First-principles data

Compound  Space group  System  Functional  Remark  Result  experiment
lithium bismuth telluride (LiBiTe2)  R3m  -  PET-MAD-S 1.6 (machine-learned potential)  -  second-order elastic constant C11 24.99 GPa; second-order elastic constant C12 30.67 GPa; second-order elastic constant C13 14.41 GPa; second-order elastic constant C33 19.37 GPa; second-order elastic constant C44 7.15 GPa  -
tungsten nitride (WN)  P-6m2  cell parameters taken from TaN  PET-OMat-S (machine-learned potential)  -  second-order elastic constant C44 52.46 GPa  -
lithium silver antimonide (Li2AgSb)  Cmcm  -  GGA-PBE  -  average volume per atom 20.7 Å³/atom  Li2AgSb (F-43m): volume 17.83 Å³/atom (diffraction)
sodium iron tin oxide (NaFeSn2O6)  C2/c  +0.8% (001) biaxial strain  MACE-MPA-0 (machine-learned potential)  not the ground state  average volume per atom 14.5 Å³/atom  -
TiWS3Se  P3m1  -  optB88-vdW  -  enthalpy of formation -1.11 eV per atom  -
Ga3P2As  I-4m2  -  MACE-MPA-0 (machine-learned potential)  -  average volume per atom 21.8 Å³/atom  -
ordered CuGa0.5Al0.5O2  P-3m1  +0.5% uniaxial strain parallel to [11-20]  GGA-PBEsol  without LO-TO splitting  highest-frequency Γ mode without LO–TO splitting 774 cm-1  -
rutile-type NiF2  -  -  PBE+U  -  largest atomic spin magnetic moment 1.867 Bohr magnetons  ordered moment 2 μB (tetragonal, for Ni, 23 K)
Al3B2P2As3  R3m  -  GGA-PBE  doubtful  m_e* 0.15 mₑ  -
B1 ZrC  -  -  CHGNet 0.3.0 (machine-learned potential)  -  average volume per atom 13.1 Å³/atom  volume 12.98 Å³/atom (298 K, diffraction)
IrCuAl2 intermetallic  P3m1  -  SevenNet-0 (machine-learned potential)  -  compression modulus 118 GPa  -
Fe2CoPd intermetallic  Cmmm  -  GGA-PBEsol  -  average v_F 3.193 10⁵ m/s; largest atomic spin magnetic moment 2.753 Bohr magnetons  -
AuAg3Sn4 intermetallic  P2/m  -  GGA-PBEsol  -  enthalpy of formation -0.07 eV per atom  -
Al4N3P  Pm  +0.5% biaxial strain in the (001) plane  GGA-PBE  -  computed minimum direct band gap 0.538 eV  -
Hf2ZrTiO8  P-42m  +1.2% biaxial strain in the (001) plane  PW91  -  elastic strain energy 3.941 meV atom⁻¹; mean biaxial stress (tension positive) 4.652 GPa  -
3R-AgInO2  -  -  PET-OMat-S (machine-learned potential)  -  compression modulus 106 GPa  -
ordered Li0.5Na0.5Cl0.5Br0.5  R3m  -3% (0001) biaxial strain  GGA-PBE  -  unit-cell parameter a 3.834 Å; unit cell dimension c 19.93 Å; crystal density 2.852 g/cm³; mean NN distance 2.702 Å; shortest Cl–neighbor distance in the first coordination shell 2.651 Å; maximum first-shell bond length around chlorine 2.792 Å  -
ordered ZrSnS0.5Se3.5  -  2D sheet, uniaxial strain of +1.2% in the sheet plane, transverse to the shortest primitive vector  GGA-PBEsol  -  vacuum work function 5.88 eV  -
CuPt-ordered GaP0.5As0.5  R3m  -  GGA-PBE  -  computed energy gap 0.73 eV  GaP0.5As0.5 (alloy, F-43m): band gap 2.05 eV
PtAgCu3 intermetallic  R3m  -  GGA-PBE  -  unit-cell parameter a 2.734 Å; unit cell dimension c 32.59 Å; crystal density 11.66 g/cm³; mean NN distance 2.633 Å; shortest Pt–neighbor distance in the first coordination shell 2.680 Å; maximum first-shell bond length around platinum 2.734 Å  -
CsCrP2Se7  C2  -  MACE-MPA-0 (machine-learned potential)  -  average volume per atom 31.3 Å³/atom  -
ordered Hf0.25Ti0.75N  Cmmm  -1% (001) biaxial strain  GGA-PBEsol  -  average volume per atom 9.7 Å³/atom  -
WMn2Sn  Fm-3m  +3.6% biaxial strain in the (001) plane  r²SCAN  -  average volume per atom 14.6 Å³/atom  unstrained WMn2Sn (Fm-3m): volume 15.75 Å³/atom (diffraction)
ordered In0.375Ga0.25Al0.375P  Cm  +1.5% (001) biaxial strain  PET-MAD-S 1.6 (machine-learned potential)  -  average volume per atom 22.8 Å³/atom  -